Computed values

Q: What does RPBE give for rock-salt PbSe (space group Fm-3m)?
A: The volume is 31.0 Å^3/atom.
Experimentally, it has a volume of 28.71 Å³/atom (diffraction).

Q: What does LDA give for iron orthosilicate (Fe2SiO4) (space group Fmm2)?
A: The volume is 10.8 Å^3/atom.
In the lab, Fe2SiO4 (Pnma) shows a volume of 10.78 Å³/atom (296 K, diffraction).

Task: estimate the PBE0@PBE result for K6BiSbO8 (space group P2).
Answer: computed smallest valence-to-conduction band gap at the same k-point 3.546 eV

Task: estimate the PBE result for YLaN2 (yttrium lanthanum nitride) (space group P4/mmm).
Answer: formation energy -1.64 eV/atom

Q: What does r2SCAN give for rock-salt gallium nitride (under uniaxial strain of +0.8% in the [111] direction)?
A: The harmonic mean of the directional hole effective masses is 0.633 m_e, the energy relative to the unstrained structure is 0.972 meV/atom and the uniaxial stress σ (positive in tension) is 4.149 GPa.
Measurements on unstrained GaN (phase not stated) find a hole mass of 0.6 m_e (4 K).

Q: What does GFN1-xTB (tight binding) give for W3MoS8 (space group P-6m2) (at 8 GPa)?
A: The volume is 15.5 Å^3/atom.

Task: estimate the PET-OMAD-S (machine-learned potential) result for Sn2SiC (space group Cm).
Answer: formation energy 0.55 eV/atom

Q: What does LDA give for Hg2H (mercury hydride) (space group P-3m1)?
A: The electronic density of states near the Fermi level (within about 0.2 eV) is 0.236 states/eV per atom and the average vF is 11.50 10⁵ m/s.

Q: What does MACE-MPA-0 (machine-learned potential) give for GaBPAs (space group R3m)?
A: The volume is 17.2 Å^3/atom.

Task: estimate the rev-vdW-DF2 result for In5P2As3 (space group R3m).
Answer: volume 28.3 Å^3/atom

Q: What does SevenNet-l3i5 (machine-learned potential) give for Ta2Nb3N5 (tantalum niobium nitride) (space group P-6m2) ((0001) biaxial strain, ε = +1.2%)?
A: The volume is 11.3 Å^3/atom.

Q: What does r2SCAN give for CdZnS2 (space group P3m1) (-4.5% biaxial strain in the (0001) plane)?
A: The energy relative to the unstrained structure is 34.44 meV/atom and the average in-plane normal stress (+ tensile, − compressive) is -5.738 GPa.

Task: estimate the PET-OMat-S (machine-learned potential) result for Ca3Al2N4 (calcium aluminum nitride) (space group C2/c) (uniaxial strain ∥ [001]: +2%, transverse dimensions constant).
Answer: energy relative to the unstrained structure 2.882 meV/atom and uniaxial stress σ (positive in tension) 3.325 GPa

Q: What does PBEsol give for Al5PAs4 (space group I-4m2) (using the Ga5PAs4 cell parameters) (remark: doubtful)?
A: The electron effective mass is 0.32 m_e.

Q: What does MACE-MPA-0+D3(BJ) (machine-learned potential) give for cuprite copper(I) oxide (under uniaxial strain of +1.5% in the [001] direction)?
A: The lowest ω_opt(Γ) (< 0 if imaginary) is 49.31 1/cm.

Task: estimate the BLYP result for Ru2Ge (ruthenium germanide) (space group P6_3/mmc) (pressure: 4.5 GPa).
Answer: total magnetic moment per atom 0.23 μB/atom

Task: estimate the CHGNet 0.3.0 (machine-learned potential) result for cubic Li3Bi (space group Fm-3m) (-1.2% biaxial strain in the (001) plane).
Answer: lowest ω_opt(Γ) (< 0 if imaginary) 114.3 1/cm

Q: What does PBE give for Nb3W2Mo intermetallic (space group P3m1) (under uniaxial strain of -0.8% in the [11-20] direction)?
A: The unit-cell parameter a is 4.568 Å, the unit-cell edge length c is 5.627 Å, the ρ is 12.19 g/cc, the average nearest-neighbour interatomic distance is 2.781 Å, the shortest center-to-vertex distance in the W coordination polyhedron is 2.775 Å and the longest W bond length in the first coordination shell is 2.836 Å.

Q: What does PBE give for LiNi intermetallic (space group Pm-3m) (using the LiAu cell parameters) (remark: doubtful)?
A: The electronic density of states near the Fermi level (within about 0.2 eV) is 1.246 states/eV per atom, the average vF is 2.573 10⁵ m/s, the largest on-site spin moment is 0.000 Bohr magnetons and the spin polarization near the Fermi level is -56.42 %.

Q: What does WC give for Li4CoZnIn2 (space group R3m) (+1.6% biaxial strain in the (10-10) plane, other dimensions held)?
A: The computed energy gap is 0.00 eV.

Task: estimate the PBEsol result for Zr3SiO8 (space group Cmmm).
Answer: ρ 5.208 g/cc, average nearest-neighbour interatomic distance 1.924 Å, unit-cell parameter a 6.616 Å, b-axis length 6.637 Å, unit-cell edge length c 6.241 Å and mean distance between the zirconium site and the 6 closest atoms 2.092 Å

Q: What does r2SCAN give for FePtGe2 (iron platinum germanide) (space group P2_1) ((001) biaxial strain, ε = +2.4%)?
A: The total magnetic moment per atom is 0.00 μB/atom.

Task: estimate the PBE result for Li2TaSbO6 (space group R3).
Answer: electron effective mass 0.68 m_e

Task: estimate the rVV10 result for WMoSi4 (space group Cmme) (-1% biaxial strain in the (010) plane).
Answer: electronic density of states near the Fermi level (within about 0.4 eV) 0.126 states/eV per atom